First-principles data

With r2SCAN+rVV10, we obtain for GeH2At2 (space group C2/m) a calculated band gap of 1.76 eV. Calculations on NiI2F2 (space group #65) with HSE06 yield a calculated band gap of 0.00 eV. Calculations on Ca2CuIrN2 (space group #47) with HSE06 yield a calculated band gap of 0.00 eV. With HSE06, we obtain for LiMgCdF6 (space group #102) a calculated band gap of 0.00 eV. With r2SCAN, we obtain for Sr6CrN5 (space group #193) a calculated band gap of 0.47 eV. With HSE06, we obtain for NaCuPtO4 (space group Imma) a calculated band gap of 2.02 eV. With HSE06, we obtain for Li3TeSe3Cl (space group #160) a calculated band gap of 2.57 eV. Calculations on Zn(IO3)2 (space group #4) with HSE06 yield a calculated band gap of 4.75 eV. Experimentally, it has a band gap of 3.9 eV (powder, optical absorption edge). Calculations on Na2ReF7 (space group #15) with HSE06 yield a calculated band gap of 3.68 eV. Calculations on Na2UTeO7 (space group #40) with HSE06 yield a calculated band gap of 3.87 eV. Calculations on YCu6Ge2 (space group #123) with r2SCAN yield a calculated band gap of 0.00 eV. With HSE06, we obtain for AcFeN2 (space group #152) a calculated band gap of 2.36 eV.